First-principles data

Na2Ti2O5 [C2/m]
functional: DFT (r2SCAN)
volume: 13 Å³/atom

Hf5Se [C2/m]
functional: DFT (r2SCAN)
volume: 21 Å³/atom

GdCoAl5 [P4/mmm]
functional: r2SCAN+rVV10
volume: 17 Å³/atom

HfMoGe [Pnma]
functional: DFT (PBEsol)
volume: 17 Å³/atom

CaGeO3 perovskite [Pnma]
functional: r2SCAN+U
volume: 10 Å³/atom
observed: volume = 10.32 Å³/atom (diffraction)

CsMo3S3 [P6_3/m]
functional: DFT (r2SCAN)
volume: 24 Å³/atom

CuHgInTe3 [I-42d]
functional: DFT (r2SCAN)
volume: 32 Å³/atom

Mg3BN3 [P4/mmm]
functional: DFT (r2SCAN)
volume: 11 Å³/atom
observed: Mg3BN3 (P63/mmc): volume = 12.46 Å³/atom (diffraction)

cubic antiperovskite Mg3SbN
functional: DFT (r2SCAN)
volume: 16 Å³/atom

ordered GeTe0.8Se0.2 [I4/mmm]
functional: r2SCAN+rVV10
volume: 25 Å³/atom

half-Heusler ZrRhSb
functional: DFT (r2SCAN)
volume: 21 Å³/atom

berlinite-type GaPO4
functional: DFT (r2SCAN)
volume: 13 Å³/atom
observed: volume = 12.74 Å³/atom (293 K, diffraction)